DFT results

| crystal | space group | method | volume [Å³ per atom] | measured |
|---|---|---|---|---|
| ScZrNiRu | Pmmm | DFT (r2SCAN) | 16 | - |
| rhombohedral Ba3WO6 | R-3 | DFT (r2SCAN) | 18 | - |
| monoclinic Na2CaPuBr8 | P2/m | r²SCAN+U | 33 | - |
| orthorhombic SrMg2Ti2O7 | Imm2 | DFT (r2SCAN) | 11 | - |
| BaCaBi | P4/nmm | r²SCAN+rVV10 | 39 | - |
| rhombohedral Sc3Co7Zn2 | R-3m | DFT (r2SCAN) | 14 | - |
| ZrV2Se4 | Cm | DFT (r2SCAN) | 21 | - |
| monoclinic NaGaH3 | P21/c | DFT (r2SCAN) | 14 | - |
| rhombohedral RhPd2Ag | R-3m | DFT (r2SCAN) | 15 | - |
| Rb2LiLuSb2 | Ibam | r²SCAN+rVV10 | 35 | - |
| Ag2ZnI3Br | Pmn21 | r²SCAN+rVV10 | 33 | - |
| LaMnSe3 | P21/c | r²SCAN+rVV10 | 27 | - |
| monoclinic ZrTiO4 | P21/c | DFT (r2SCAN) | 12 | - |
| trigonal Cs3HgCd2Br9 | P-3m1 | r²SCAN+rVV10 | 34 | - |
| orthorhombic AgPtSe4 | Imma | r²SCAN+rVV10 | 24 | - |
| K3Ca2NpO6 | C2/m | DFT (r2SCAN) | 16 | - |
| tetragonal Li4Y5Tl4 | I4/m | DFT (r2SCAN) | 25 | - |
| triclinic Bi3InTa4O16 | P1 | DFT (r2SCAN) | 13 | - |
| monoclinic KCrUO6 | P21/c | r²SCAN+U | 16 | volume = 15.29 Å³/atom (293 K, diffraction) |
| Nb3CoN | Cmcm | DFT (r2SCAN) | 14 | - |
| tetragonal BaAg3Ge | I4mm | DFT (r2SCAN) | 24 | - |
| orthorhombic SrCaGaGe | Amm2 | DFT (r2SCAN) | 28 | - |
| MnAuZn2 | Fm-3m | DFT (r2SCAN) | 15 | - |
| NiRh2Ir2 | Immm | DFT (r2SCAN) | 13 | - |